Computed values

According to optB88-vdW, tetragonal MoWO₄ (P4/mmm, No. 123) (remark: doubtful: a missing or small moment may come from starting with too little spin, or none) has a maximum spin magnetic moment on a single atom of 0.000 Bohr magnetons.

In the lab, H4NBr (P4/nmm) shows a = 5.826, c = 4.136 Å (diffraction). In the lab, H4NBr (cubic, Pm-3m) shows a density of 2.436 g/cm³ (single crystal, 298 K). At the HSE06+D3 level, gamma-H4NBr (P4/nmm) shows an a-axis lattice constant of 5.720 Å, a c-axis lattice parameter of 4.110 Å, a volumetric mass density of 2.419 g/cm³, a mean NN distance of 1.254 Å, a minimum first-shell distance around H of 1.032 Å and a largest H–ligand distance in the first coordination shell of 1.032 Å.

According to GAM, tetragonal Ba₄BiTe₂Br (I4/mmm, No. 139) has a formation energy per atom of -1.4 eV per atom.

At the LDA level, tetragonal LaMgAsO (P4/nmm, No. 129) shows a V/N of 19 A^3/atom.

At the r2SCAN level, SiCN2 (Pmn21) (+3% biaxial strain in the (001) plane) shows a largest C–ligand distance in the first coordination shell of 1.597 Å and an ε⊥ (normal to the (001) plane) of -2.577 %.

According to HSE06, tetragonal Zr₅Ga (P4/mmm, No. 123) has a formation energy per atom of -0.1 eV per atom.

According to optB88-vdW, tetragonal ZrGaTl₂ (I4/mmm, No. 139) has an electronic density of states near the Fermi level (within about 0.2 eV) of 0.366 states/eV per atom and a mean Fermi velocity ⟨vF⟩ of 6.554 10⁵ m/s.

At the N12 level, Zn4SeTe3 (Pmm2) shows a formation energy per atom of -0.4 eV per atom.

According to r2SCAN, tetragonal Rh₃Sn (I4/mmm, No. 139) (-3% biaxial strain in (100), no Poisson relaxation) has an electronic density of states near the Fermi level (within about 0.2 eV) of 1.205 states/eV per atom, a mean Fermi velocity ⟨vF⟩ of 2.237 10⁵ m/s, an energy relative to the unstrained structure of 46.56 meV/atom and an average in-plane normal stress (+ tensile, − compressive) of -17.95 GPa.

At the r2SCAN level, trigonal Ba₃P₂ (P3̄m1, No. 164) shows a computed band gap of 0.6 eV.

According to LDA, hexagonal BN (P6̄m2, No. 187) (+1.5% [0001] uniaxial strain) has a lowest ω_opt(Γ) (< 0 if imaginary) of 50.27 cm^-1.

According to optB88-vdW, trigonal TiNbNi₂Zn₂ (P3̄m1, No. 164) has an electronic density of states near the Fermi level (within about 0.2 eV) of 0.462 states/eV per atom.

At the HSE06 level, Al5B2P2N5 (R3m) shows an electronic density of states near the Fermi level (within about 0.4 eV) of 0.084 states/eV per atom.

At the vdW-DF-cx level, CdNbCu4 (F-43m) shows a V/N of 14 A^3/atom.

At the HSE06 level, trigonal ZrTi₂Ni₃Si₃ (P3m1, No. 156) (remark: without LO-TO splitting) shows an ω_max(Γ) of 363 cm^-1.

Experimentally, ZrN (Fm-3m) has a density of 7.29 g/cm³. According to r2SCAN, hexagonal ZrN (P6̄2m, No. 189) has a volumetric mass density of 6.628 g/cm³, a mean NN distance of 2.218 Å, an a-axis lattice constant of 5.475 Å, a c-axis lattice parameter of 3.047 Å and a mean distance between the nitrogen site and the 5 closest atoms of 2.248 Å.

According to PBEsol, trigonal Sr₃FeNb₂O₉ (P3̄m1, No. 164) has a polycrystalline transverse sound velocity of 3.702 km s⁻¹ and a Debye temperature from elastic wave velocities of 527.9 K.

At the rSCAN level, Li3BiSe3S (Cm) shows a computed band gap of 1.0 eV.

According to rSCAN, cubic Li₂IrGa (F4̄3m, No. 216) has an electronic density of states near the Fermi level (within about 0.2 eV) of 0.276 states/eV per atom and a mean Fermi velocity ⟨vF⟩ of 8.676 10⁵ m/s.

According to MS0, tetragonal WNi₃In₂ (P4/mmm, No. 123) (fixed WNi₃Mg₂ cell) has an electronic density of states near the Fermi level (within about 0.2 eV) of 0.642 states/eV per atom.

According to r2SCAN, orthorhombic Sc₂BiSbO₈ (Cmmm, No. 65) has a Debye temperature from elastic wave velocities of 545.6 K.

According to optB86b-vdW, trigonal Ti₃Nb₃Al₂C₄ (P3̄m1, No. 164) has a formation energy per atom of -0.7 eV per atom.

At the LAK level, hexagonal AgAuAl₂O₄ (P6̄m2, No. 187) (superlattice with a 1 + 1 repeat) shows a CBM effective mass of 0.54 m_0.

At the WC level, cubic CaSc₃N (Pm3̄m, No. 221) shows an electronic density of states near the Fermi level (within about 0.2 eV) of 1.428 states/eV per atom.